Computed values

When Sc$_6$Rh$_2$In (Immm) is calculated with r²SCAN, the volume is 21.3 Å³ per atom. When HfPt3 (Pmmn) is calculated with r²SCAN, the volume is 16.2 Å³ per atom. Experiment gives HfPt3 (P63/mmc) a volume of 15.83 Å³/atom (diffraction). We ran HSE06 on Ba$_7$CaNb$_4$V$_4$O$_{24}$ (P1) and found that its volume is 13.0 Å³ per atom. When Rb2Ti2O5 (C2/m) is calculated with r2SCAN+U, the volume is 16.7 Å³ per atom.